DFT results

formula; symmetry; system; functional; remark; result; expt.
NaPt3Al; P6/mmm; +2% uniaxial strain along [0001], other dimensions held; GGA-PBE; doubtful; mean density of states in a window of roughly ±0.2 eV centred on EF 0.337 states/eV per atom; -
HfZrAs3Se; P4mm; -; DFT-LDA; -; bulk modulus K 128 GPa; -
TiRuIrAl; P4mm; +2% uniaxial strain along [110], other dimensions held; GGA-PBEsol; -; "E_strain 5.871 meV per atom; applied uniaxial stress (σ > 0 for tension) 7.517 GPa"; -
monoclinic SnSiO₄; No. 5; (010) in-plane biaxial strain of +3%, no out-of-plane cell relaxation; DFT-LDA; -; electron effective mass m* 0.63 m_0; -
trigonal Ti₂Co₂NiSi₄; No. 156; (112̄0)-plane biaxial strain: -1.5%; MACE-MPA-0 (machine-learned potential); -; "E_strain 4.612 meV per atom; average of the two in-plane principal stresses (tension taken as positive) -3.672 GPa"; -
trigonal InGaAlN₃; No. 156; (0001)-plane biaxial strain: -0.75%; GGA-PBEsol; -; computed bandgap 0.70 eV; -
tetragonal Sn₂SSe; No. 123; +1.6% strain along [100], no Poisson relaxation; GGA-PBEsol; without LO-TO splitting; highest Γ-point phonon frequency 98 cm^-1; -
orthorhombic Ni₂PdIn₃; No. 65; -; GGA-PBEsol; -; mean density of states in a window of roughly ±0.2 eV centred on EF 0.483 states/eV per atom; -
trigonal selenium; No. 152; external pressure of 1.5 GPa; HSE06 hybrid DFT; -; computed Eg (direct) 0.899 eV; Se (β, P21/c) at ambient pressure: band gap = 1.74 eV
orthorhombic vanadyl trifluoride; No. 30; -; PBE+D3(BJ); -; cell volume per atom 13.8 Å³ per atom; VOF3 (P21/c): volume = 13.02 Å³/atom (183 K, diffraction)
monoclinic Pb₂SSe; No. 12; -; r2SCAN meta-GGA; -; "lattice parameter a 14.26 Å; lattice constant b 4.297 Å; c-axis lattice parameter 7.437 Å; density 7.779 g/cc; average nearest-neighbour interatomic distance 3.018 Å; interaxial angle β in the conventional cell 99.97 degrees"; -
trigonal lanthanum yttrium oxide; No. 156; -; PBE0@PBE; -; computed Eg (direct) 6.985 eV; -
monoclinic TiTa₂NbC₄; No. 12; -; GGA-PBEsol; -; cell volume per atom 10.7 Å³ per atom; -
cubic Li₄NBr; No. 215; -; GGA-PBEsol; doubtful; static dielectric constant ε0 30.7; -
TiNb2TaSi4; Pmm2; +2% uniaxial strain along [100], other dimensions held; GGA-PBE; -; computed bandgap 0.00 eV; -
ZrSe3; P21/m; +0.75% uniaxial strain along [100]; optB88-vdW; -; computed Eg (direct) 0.682 eV; -